At the rVV10 level, an atomically thin sheet of HfZr2S3Se3 in R3, #146 (2-layer) shows a calculated smallest direct gap of 1.290 eV.

At the DFT-HSE06 level, a (11-20) slab of LiCaGaF6 in P312, #149 (7.6 Å thick film) shows a calculated smallest direct gap of 7.514 eV.

At the DFT-HSE06 level, a (110) slab of Al2AsBi in I-42d, #122 (6.4 Å thick film) shows a calculated smallest direct gap of 0.529 eV.

According to DFT-HSE06, a (100) slab of CsK2AsO4 in I-42m, #121 (6.4 Å thick film) has a calculated smallest direct gap of 4.335 eV.

According to DFT-HSE06, the (100) surface of stannite Ag2CdGeSe4 in I-42m (11.7 Å film) has a calculated smallest direct gap of 1.634 eV.

At the r2SCAN+D4 level, a (11-20) slab of Ca2AuO2Br in R-3m, #166 (3.8 Å thick film) shows a calculated smallest direct gap of 2.953 eV.

As measured, CsSnS3 (P-1) has a band gap of 2.44 eV (triclinic). At the HISS level, CsSnS3 in P-1, #2 shows a calculated smallest direct gap of 3.385 eV.

According to HSEsol, a (11-20) slab of InAl3P3Sb in R3m, #160 (8.1 Å thick film) has a calculated smallest direct gap of 1.887 eV.

Experiment gives GaAl2N3 (alloy, P63mc) a band gap of 4.87 eV (film, optical transmittance and reflectance). According to DFT-HSE06, GaAl2N3 in Cc, #9 has a calculated smallest direct gap of 4.652 eV.

According to DFT-r2SCAN, PbClBr in Pnma, #62 has a calculated smallest direct gap of 4.027 eV.

According to DFT-PBEsol, the (010) surface of CdHgSe2 in Cm (8.7 Å film) has a calculated smallest direct gap of 0.890 eV.

According to DFT-PBEsol, a (11-20) slab of MgZn2SSe2 in P3m1, #156 (6.0 Å thick film) has a calculated smallest direct gap of 2.276 eV.

According to DFT-HSE06, a (110) slab of GaAl4N5 in I4/m, #87 (4.6 Å thick film) has a calculated smallest direct gap of 3.002 eV.

According to HISS+SOC, a (100) slab of AgZnAsO4 in I-4, #82 (12.4 Å thick film) has a calculated smallest direct gap of 3.677 eV.

According to HSE12s, an atomically thin sheet of GeI2 in P-3m1, #164 (1L) has a calculated smallest direct gap of 3.184 eV.

As measured, bulk HfO2 (phase not stated) has a smallest direct gap of 5.9 eV. According to HISS+SOC, a (101) slab of tetragonal HfO2 (14.6 Å thick film) has a calculated smallest direct gap of 6.859 eV.

According to DFT-HSE06, a (100)-oriented slab of BaTiNiAs2 (t ≈ 12 Å, outermost Ti atoms replaced with Zr) (remark: doubtful) has a calculated smallest direct gap of 0.557 eV.

According to DFT (LDA), the (100) surface of InAlAsSb in Pmn21 (6.5 Å film) has a calculated smallest direct gap of 1.124 eV.

According to HISS, the (010) surface of Cd3ZnS3Te in Cm (4.1 Å film) has a calculated smallest direct gap of 3.726 eV.

Experiment gives B (amorphous) a smallest direct gap of 1.38 eV (film, from spectral dependence of imaginary permittivity, optical constants). According to SOGGA, alpha-B in R-3m, #166 has a calculated smallest direct gap of 1.556 eV.

According to DFT-PBEsol, the (100) surface of RbBaBr3 in Pmmn (9.8 Å film) has a calculated smallest direct gap of 3.844 eV.

According to sX-LDA, a (100) slab of In2Al3Sb5 in Imm2, #44 (8.9 Å thick film) has a calculated smallest direct gap of 1.181 eV.

According to DFT-HSE06, a (001) slab of CaSnS2 in P4/nmm, #129 (11.4 Å thick film) has a calculated smallest direct gap of 1.372 eV.

Experimentally, Ta2O5 (Amm2) has a band gap of 4.0 eV (powder, diffuse reflectance). At the LAK level, B-Ta2O5 shows a calculated smallest direct gap of 4.013 eV.

At the DFT-HSE06 level, MgSeO4 in I-4, #82 shows a calculated smallest direct gap of 6.150 eV.

According to DFT-r2SCAN, a (010) slab of IrAsTe in P21/c, #14 (12.3 Å thick film) has a calculated smallest direct gap of 0.255 eV.

At the DFT-PBEsol level, a (010) slab of Ga3Al2N2P3 in Cm, #8 (5.3 Å thick film) shows a calculated smallest direct gap of 0.880 eV.

According to DFT-HSE06, a (001) slab of MgCd4O5 in I4/m, #87 (6.9 Å thick film) has a calculated smallest direct gap of 1.958 eV.

At the r2SCAN+D3(BJ) level, Hg4TeSO8 in P2, #3 shows a calculated smallest direct gap of 1.894 eV.

At the DFT-HSE06 level, a (110) slab of HfH2Se2 in C2/m, #12 (13.2 Å thick film) shows a calculated smallest direct gap of 1.849 eV.

At the HISS level, a (100) slab of Rb2PdN2O4Cl2 in Cmce, #64 (7.6 Å thick film) shows a calculated smallest direct gap of 4.391 eV.

At the rVV10 level, SrInBF6 in P1, #1 shows a calculated smallest direct gap of 2.927 eV.